How well do first-principles methods describe Rb3CrF7 (P4/mbm)?

Lattice constant a
- expt.: 8.084 Å (K3SiF7 type)
- calculated, PBE+U: 8.3 Å

Lattice constant c
- expt.: 5.902 Å (K3SiF7 type)
- calculated, PBE+U: 5.933 Å

Volume
- expt.: 17.53 Å³/atom (diffraction)
- calculated, r2SCAN+U: 17.2 Å³/atom
- calculated, PBE+U: 18.58 Å³/atom